Computed values

- Pt2CoSi6 [I4/mmm], +4.5% shear, axes [100] and [001]: PBEsol mean nearest-neighbour distance 2.384 Å, shortest Co–X distance (X in the first shell) 2.321 Å, largest Co–ligand distance in the first coordination shell 2.345 Å
- PtMoSeTe3 [P3m1]: rev-vdW-DF2 mass per unit volume 8.560 g/cm^3, mean nearest-neighbour distance 2.681 Å, unit cell dimension a 3.604 Å, length of lattice vector c 12.98 Å, ⟨d_NN⟩ (Pt site, 6-fold coordination) 2.640 Å
- ZnMg2O3 [P-3m1], ε = +3% along [0001], all other strain components zero: PBE (remark: without LO-TO splitting) highest Γ-point phonon frequency 581 cm⁻¹
- Zr3Ti2N5 [C2/m], +6.75% shear strain between [001] and [010]: PBEsol N(E) within ~0.2 eV of E_F 0.385 states/eV per atom, strain energy 30.92 meV/atom, shearing stress (τ) 13.49 GPa
- Sn2Si3Ge5 [Imm2]: PET-OMAD-S (machine-learned potential) average volume per atom 23.8 Å^3/atom
- CdCaSi2O6 [C2/c], constrained to the CaZnSi2O6 lattice: PBEsol lowest ω_opt(Γ) (< 0 if imaginary) 54.78 cm⁻¹, average high-frequency dielectric constant 3.345, long-wavelength index of refraction (isotropic average) 1.829
- Na2K2OI2 [I4/mmm]: BLYP (remark: doubtful: it includes the strain energy of another functional's geometry) heat of formation -1.37 eV per atom
- SnCaO2 [P4mm]: rVV10 heat of formation -2.14 eV per atom
- α-quartz GeO2 [P3221]: rigid-ion Morse (force field) relative energy E_rel (reference: Pbcn structure) -10.08 meV/atom
- Ge2C3 [R-3m], pressurized to 1.5 GPa: r2SCAN calculated band-gap energy 0.00 eV
- Cd4S2TeSe [P1]: PBEsol m_h* (harmonic average over directions) 0.191 m₀, energy measured from that of the Pm ordering with an unlike-pair fraction of 46% 4.457 meV/atom
- WAlN2 [P-3m1]: PBEsol (remark: without LO-TO splitting) highest Γ-point phonon frequency 720 cm⁻¹
- hafnium titanate (HfTiO4) [Pmn21], pressurized to 6 GPa: PBE unit cell dimension a 3.099 Å, lattice parameter b 9.389 Å, length of lattice vector c 4.686 Å, mass per unit volume 7.072 g/cm^3, mean nearest-neighbour distance 1.987 Å, shortest Ti–X distance (X in the first shell) 1.933 Å; vs lab value: HfTiO4 (Pbcn) at ambient pressure: density 7.21 g/cm³
- zincblende gallium(III) nitride [F-43m]: PBE Poisson's ratio ν_H in the Hill approximation 0.253, Vickers hardness predicted by an empirical model 15.28 GPa, polycrystalline longitudinal sound velocity 7.205 km s⁻¹, isotropic aggregate V_S 4.143 km s⁻¹, Debye temperature (elastic) 601.8 K; vs lab value: Knoop hardness 1830 kgf/mm² (zincblende); GaN (P63mc): Poisson's ratio 0.23 (biaxial strain, survey of literature data, x-ray lattice strain), longitudinal speed of sound 7.8 km/s (from the single-crystal elastic constants), transverse speed of sound 4.44 km/s (from the single-crystal elastic constants); GaN (wurtzite, P63mc): Debye temperature 600 K
- scandium(III) oxide (Sc2O3) [R-3c], under uniaxial strain of -1% in the [0001] direction: rigid-ion Morse (force field) average volume per atom 11.7 Å^3/atom; vs lab value: unstrained Sc2O3 (Ia-3): volume 11.96 Å³/atom (diffraction)
- TiSiP2O [Cc]: PBE (remark: doubtful: it includes the strain energy of another functional's geometry) heat of formation -0.94 eV per atom
- Nb4HfN5 [I4/m], +4.5% shear, axes [001] and [100]: PBE mean nearest-neighbour distance 2.185 Å, shortest N–X distance (X in the first shell) 2.182 Å, largest N–ligand distance in the first coordination shell 2.355 Å
- Sn2SrMg2S5 [I4/mmm]: SevenNet-0 (machine-learned potential) heat of formation -1.09 eV per atom
- BiSbSe3 [Immm]: PBEsol (remark: doubtful: it includes the strain energy of another functional's geometry) heat of formation -0.09 eV per atom
- CdBe4S5 [R3m]: PET-MAD-S 1.6 (machine-learned potential) heat of formation -1.07 eV per atom
- VTa2N3 [P-6]: PBE average volume per atom 10.8 Å^3/atom
- Zn4CdSe5 [R3m], -1.5% biaxial (0001) strain at constant perpendicular cell length: PBEsol calculated band-gap energy 0.83 eV; vs lab value: Cd0.2Zn0.8Se (alloy, zincblende, F-43m): band gap 2.37 eV (film, 300 K, spectroscopic ellipsometry)
- Sr2BaP2O8 [R-3m], +4.5% biaxial (0001) strain at constant perpendicular cell length: PBE conduction-band effective mass 0.42 m₀
- Cd7Se2Te5 [R3m]: PET-OMat-S (machine-learned potential) (remark: without LO-TO splitting) highest Γ-point phonon frequency 176 cm⁻¹
- K2SeOF4 [Cmcm]: PBEsol calculated minimum direct band gap 5.133 eV
- MgGeN2 [I-42d]: PBEsol polycrystalline longitudinal sound velocity 7.721 km s⁻¹, isotropic aggregate V_S 4.242 km s⁻¹, Debye temperature (elastic) 619.2 K
- SnGe3O8 [Cmmm], -1.2% uniaxial strain along [010]: PBEsol average volume per atom 10.0 Å^3/atom
- ZnMg5Se6 [R3]: GLLB-SC calculated minimum direct band gap 4.229 eV
- NbBiBa2O6 [Amm2]: r2SCAN (remark: doubtful) conduction-band effective mass 3.77 m₀
- Mn2PbGeO6 [P4mm]: PBEsol largest local spin magnetic moment μ_spin 2.244 μ_B
- Ru4NbTaTi2 [P4/mmm], under uniaxial strain of +2% in the [110] direction: WC (remark: doubtful) N(E) within ~0.2 eV of E_F 0.865 states/eV per atom
- Cr3Li2TeO8 [R-3m], (10-10) in-plane biaxial strain of +2.25%: PBE magnetization M 0.57 μB/atom